Simulation summary

- Cs2Pb2BrCl5 in I4/mmm: DFT-PBEsol formation energy -1.53 eV/atom
- Mo4Se7S, two-dimensional structure: DFT-PBE (remark: doubtful) electron affinity 3.70 eV
- C54 titanium disilicide (0 0 1) surface in Fddd, 8.6 Å thin film: DFT-PBEsol (remark: doubtful: it includes the strain energy of another functional's geometry) surface energy 2.24 J/m2
- spherocobaltite (cobaltous carbonate): DFT-PBEsol (remark: not the ground state) largest spin moment on one atom 2.502 μB
- NbS2Cl2 in C2/m, neutral Cl vacancy, calculated in a cell of 30 atoms: PBE+D3(BJ) theoretical widest gap near the Fermi level 0.559 eV, theoretical gap between filled and empty levels 0.472 eV; vs lab value: undoped NbS2Cl2 (C2/m): band gap = 1.89 eV (single crystal, 298 K, indirect, optical absorption)
- RuTiO4 in P-42_1m: DFT-PBEsol density of states within about 0.4 eV of the Fermi level 0.492 states/eV per atom
- Al2Hf6CN in C2/m: DFT-PBEsol bulk modulus 155 GPa
- cubic caesium lead chloride: DFT-PBEsol volume 35.5 Å³/atom; vs lab value: volume = 35.22 Å³/atom (diffraction)
- thortveitite-type magnesium diarsenate in C2/m: DFT-r2SCAN formation energy -2.09 eV/atom
- MgCu2-type SrAl2 in Fd-3m, neutral Sr vacancy, 48-atom cell, Sr-rich: DFT (LDA) (remark: doubtful: it includes the strain energy of another functional's geometry) formation energy 2.15 eV
- hexagonal diamond Si in P63/mmc, neutral Si vacancy, 48-atom cell, from the pure elements: modified Tersoff (force field) formation energy 2.82 eV; vs lab value: Si (Fd-3m): vacancy formation energy = 3.6 eV (EPR)
- CdAs in Pbca, (010) surface, 11.7 Å film: HSE06@PBE ionization energy 4.94 eV
- clinopyroxene magnesium metagermanate: DFT-HSE06 theoretical band gap 4.31 eV; vs lab value: MgGeO3 (Pbca): optical gap = 5.68 eV (polycrystal, 295 K, diffuse reflectance)
- Os2ThSi2 (1 0 0) surface in I4/mmm, 4.2 Å thin film: DFT-r2SCAN surface energy 2.42 J/m2
- zinc-blende cadmium monosulfide (1 1 0) surface, 12.4 Å thin film: DFT-PBEsol ionization energy 5.97 eV; vs lab value: CdS (phase not stated): ionisation energy = 6.7 eV (single crystal, (110) face, 1x1 surface)
- erbium monophosphide in Fm-3m: DFT-r2SCAN (remark: not the ground state) density of states within about 0.2 eV of the Fermi level 2.506 states/eV per atom, mean Fermi velocity 0.419 10⁵ m/s, spin polarisation near the Fermi level -96.29 %, largest spin moment on one atom 2.915 μB; vs lab value: ordered moment = 5.7 μB (for Er)
- CdPb3S4 (11-20) surface in R-3m, 10.2 Å thin film: PET-OMat-S (machine-learned potential) surface energy 0.32 J/m2
- Ti2Hf2C3N in R-3m, neutral C interstitial, calculated in a cell of 32 atoms: DFT-PBEsol largest shift of a host atom 0.390 Å
- Mg2Be4P3N in Cm, (010) surface, 5.3 Å film: DFT-PBEsol mean distance to the nearest neighbour 1.984 Å, distance between the film's outermost nuclei 3.987 Å, shortest distance between two atoms 1.618 Å
- Sn2CdBeP4 in I-4: DFT-PBE volume 23.0 Å³/atom
- Ge2Si3 in C2/m, (001) surface, 10.6 Å film, hydrogen-capped: RPBE theoretical smallest direct gap 1.384 eV
- MoWSi4 (1 1 0) surface in P4/mmm, 9.1 Å thin film: DFT-PBEsol (remark: doubtful: it includes the strain energy of another functional's geometry) surface energy 2.50 J/m2
- RhGe in Pnma, (100) surface, 5.7 Å film: AM05 (remark: doubtful) density of states within about 0.2 eV of the Fermi level 0.637 states/eV per atom
- 1T-iron diiodide: DFT-r2SCAN density of states within about 0.4 eV of the Fermi level 0.770 states/eV per atom, spin polarisation near the Fermi level -99.83 %, largest spin moment on one atom 3.566 μB; vs lab value: ordered moment = 3.7 μB (CdI2 type, for Fe)
- SnSi3C2Ge2 in R3m: PET-OMat-S (machine-learned potential) bulk modulus 93 GPa
- InScS3 in Cm: DFT (LDA) (remark: doubtful: it includes the strain energy of another functional's geometry) formation energy -1.28 eV/atom
- PtSnS2Se2 in Pm, Br substitutional on Se (next to 1 Pt and 2 Sn), 1 in every 8 substituted: vdW-DF-cx theoretical gap between filled and empty levels 0.000 eV
- inverse Heusler Mn2CoSi in F-43m, neutral Co vacancy, 32-atom cell, from the pure elements: LAK (remark: doubtful: it includes the strain energy of another functional's geometry) formation energy 1.72 eV
- TiSc2SiO7 in Cm, neutral Sc vacancy, calculated in a cell of 33 atoms: DFT-r2SCAN net spin moment of the cell 3 μB, largest spin moment on one atom 0.471 μB
- AlTa3C2 in P6_3/mmc: DFT-PBE density of states within about 0.4 eV of the Fermi level 0.196 states/eV per atom
- TaNbP2 in Cm, neutral Nb vacancy (site 1 of 2), 24-atom cell: DFT-PBE theoretical gap between filled and empty levels 0.000 eV
- CoNiGe2 in Pmn21, neutral Ni-on-Co antisite, 32-atom cell, from the pure elements: PET-OMat-S (machine-learned potential) formation energy -0.19 eV